First-principles data

Within HSE06, Lu2AsTe (R-3m) (remark: without LO-TO splitting) is found to have a top optical phonon of 203 cm⁻¹. Within HSE06, Fe4SbAs (Imma) is found to have a net moment of 2.03 μB per atom. CsNa2InCl6 (R3) was studied in PBEsol, where its elastic constant C33 equals 27.15 GPa, its elastic constant C44 equals 5.85 GPa, its Poisson's ratio (Hill average) equals 0.325, its longitudinal speed of sound in a polycrystal equals 2.824 km/s, its transverse speed of sound in a polycrystal equals 1.439 km/s and its elastic Debye temperature equals 157.5 K. Within HSE06, Pt3CuAl2 (P3m1) (+3.6% biaxial strain in the (0001) plane) is found to have a theoretical band gap of 0.00 eV. KAgBr2 (P4/nmm) was studied in r²SCAN, where its theoretical smallest direct gap equals 2.709 eV. ZrPtGe2 (P4/nmm) was studied in vdW-DF3-opt1, where its density of states within about 0.2 eV of the Fermi level equals 0.502 states/eV per atom. CsNaH2 (R3m) was studied in HSE06, where its lowest optical phonon at the zone centre (negative if imaginary) equals 32.36 cm⁻¹. Within LDA, Ta5V (P4/mmm) is found to have a density of states within about 0.2 eV of the Fermi level of 1.372 states/eV per atom. Within PBEsol, ZrPbO4 (I-4m2) is found to have a shear modulus (Hill average) of 23.68 GPa, a Young's modulus (Hill average) of 67.49 GPa, an elastic constant C11 of 243.0 GPa, an elastic constant C12 of 90.33 GPa and an elastic constant C13 of 123.1 GPa. Within r²SCAN, In2NP (P3m1) (+1.5% biaxial strain in the (0001) plane) (remark: without LO-TO splitting) is found to have a top optical phonon of 540 cm⁻¹. MgAgAs-type TiPtGe ([001] axis strained by +2%, remaining dimensions unchanged) was studied in LDA, where its energy relative to the unstrained cell equals 4.753 meV/atom and its uniaxial stress, positive in tension equals 4.443 GPa. Within r²SCAN, CsInBr3 (Imm2) (-1.5% biaxial strain in the (001) plane) is found to have an energy relative to the unstrained cell of 1.326 meV/atom and a mean in-plane stress, positive in tension of -0.327 GPa. ZrCuIn (P63/mmc) was studied in PBEsol, where its elastic constant C33 equals 216.9 GPa, its elastic constant C44 equals 47.21 GPa, its Drude plasma energy (mean over directions) equals 3.033 eV, its Drude plasma energy (in the basal plane) equals 3.153 eV, its Drude plasma energy (along c) equals 2.776 eV and its resistivity times mean free path, ρλ (mean over directions) equals 28.36 10⁻¹⁶ Ω m². Ca6Mg2O (Fm-3m) was studied in PBEsol, where its energy of formation equals -0.67 eV per atom. SrCa2P2 (P-3m1) was studied in LDA, where its elastic constant C13 equals 35.00 GPa, its elastic constant C33 equals 50.76 GPa, its elastic constant C44 equals 37.81 GPa, its Poisson's ratio (Hill average) equals 0.275, its longitudinal speed of sound in a polycrystal equals 5.313 km/s and its transverse speed of sound in a polycrystal equals 2.962 km/s. Zr3NbPd2 (P4/mmm) was studied in HSE06, where its density of states within about 0.2 eV of the Fermi level equals 0.782 states/eV per atom, its elastic constant C11 equals 126.8 GPa, its elastic constant C12 equals 146.4 GPa, its elastic constant C13 equals 127.0 GPa, its elastic constant C33 equals 132.1 GPa and its elastic constant C44 equals 42.20 GPa. Within vdW-DF-C09, TiMoN (P31m) is found to have a density of states within about 0.2 eV of the Fermi level of 0.481 states/eV per atom. Within revTPSS, HfPb2GeO8 (Cmm2) is found to have a theoretical smallest direct gap of 0.399 eV. Within r²SCAN, InGa2Al3As4Sb2 (Cm) (-1.5% [100] uniaxial strain) is found to have a lowest optical phonon at the zone centre (negative if imaginary) of 44.36 cm⁻¹. SnTiO3 (P21/m) was studied in PBEsol, where its bulk modulus equals 46 GPa. As measured, SnTiO3 (R-3) has a bulk modulus of 23 GPa (synchrotron powder diffraction in a diamond anvil cell to 19 GPa). Within WC, Ca2Mg2AsSe2Cl (Imm2) is found to have a mean electron mass of 0.21 electron masses. CsNa2ScCl6 (R3) was studied in LDA, where its mean electron mass equals 3.72 electron masses. Within PBEsol, SrBiAsO6 (P312) is found to have a mean electronic relative permittivity of 4.219, a long-wavelength refractive index (mean over directions) of 2.054 and a birefringence (extraordinary less ordinary index) of -0.367. La4Te3SeS2 (Pm) was studied in HSE06+D3(BJ), where its shear modulus (Hill average) equals 16.11 GPa, its Young's modulus (Hill average) equals 41.74 GPa, its highest zone-centre vibration of the computed cell equals 223.0 cm⁻¹, its energy of mixing from La2Te2S and La2Se2S in the R-3m structure equals 4.322 meV/atom and its Poisson's ratio (Hill average) equals 0.296.